Simulation summary

| Compound | Symmetry | System | Functional | Remark | Result | measured |
|---|---|---|---|---|---|---|
| tetragonal Pt₅Rh | #123 | point defect Pd_Pt (site 3 of 3), 1 in 45 | SevenNet-0 (machine-learned potential) | - | substitution energy E_sub 0.05 eV | - |
| AuHfN | - | (010)-oriented slab, about 10 Å thick (on the ordered crystal's own axes), with Hg for the outermost Au | rVV10 | - | theoretical band gap Eg 0.00 eV | - |
| rhombohedral Pd₃IrAs₈ | #148 | point defect Si_As (next to 1 As and 3 Pd), 1 in 16 | PET-OMat-S (machine-learned potential) | - | substitution energy E_sub 0.39 eV | - |
| (0 0 1) cubic CoAsTe surface | #198 | 5.9 Å film | DFT-r2SCAN | - | E_surf 0.78 J/m^2 | - |
| AgAlTe2 | I-42d | V substituting for Ag, 1 in 8 | DFT-HSE06 | - | substitution energy E_sub 0.38 eV | - |
| tetragonal Ni₄La₂MgSb₃ | #115 | neutral point defect V_La, 30-atom cell | r2SCAN+rVV10 | - | N(E) within ~0.4 eV of EF 0.579 states/eV per atom | - |
| (0 1 0) orthorhombic AlInSr₃Si₂ surface | #44 | 4.8 Å film | HSE12s | - | theoretical band gap Eg 0.00 eV | - |
| ordered Zr₀.₅Ti₀.₅Mn₂ | - | (101̄0)-oriented slab, about 12 Å thick, with Fe for the outermost Mn | DFT-r2SCAN | doubtful | N(E) within ~0.2 eV of EF 0.990 states/eV per atom; spin polarisation near the Fermi level -6.86 %; highest spin magnetic moment among all atomic sites 2.980 Bohr magnetons | - |
| Mn3N2 | I4/mmm | - | DFT-PBEsol | - | N(E) within ~0.4 eV of EF 0.640 states/eV per atom; highest spin magnetic moment among all atomic sites 2.447 Bohr magnetons | ordered moment 3.4 μB (for Mn, 11 K, neutron powder diffraction) |
| monoclinic W₄ZnMg₃O₁₆ | #5 | - | DFT-PBEsol | - | effective mass of electrons 2.02 m_0 | - |
| (101̄0) trigonal Sn₂InPd₂Au surface | #164 | 4.0 Å film | DFT-PBEsol | - | E_surf 0.73 J/m^2 | - |
| tetragonal SnCd₂GeAs₄ | #82 | - | DFT-r2SCAN | - | lattice parameter a 6.059 angstrom; unit-cell parameter c 11.68 angstrom; calculated density 5.546 g/cm³; mean nearest-neighbor separation 2.521 angstrom; minimum interatomic distance 2.447 angstrom | - |
| SrTiO3 | P21/m | (100) surface, 10.8 Å film | DFT-HSE06 | - | electron affinity χ 1.65 eV | SrTiO3 (Pm-3m): electron affinity 3.9 eV |
| trigonal Zn₈Ag₃Sc | #156 | - | vdW-DF2 | doubtful | ΔE_mix vs. P63/mmc ScZn₂ and P63/mmc AgZn₂ -22.83 meV per atom | - |
| (0 1 0) monoclinic Au₂La₃Si₄ surface | #12 | 4.2 Å film | optB88-vdW | - | N(E) within ~0.2 eV of EF 0.512 states/eV per atom | - |
| FeB | Pnma | (001) surface, 7.9 Å film | DFT-r2SCAN | doubtful: it includes the strain energy of another functional's geometry | E_surf 2.40 J/m^2 | - |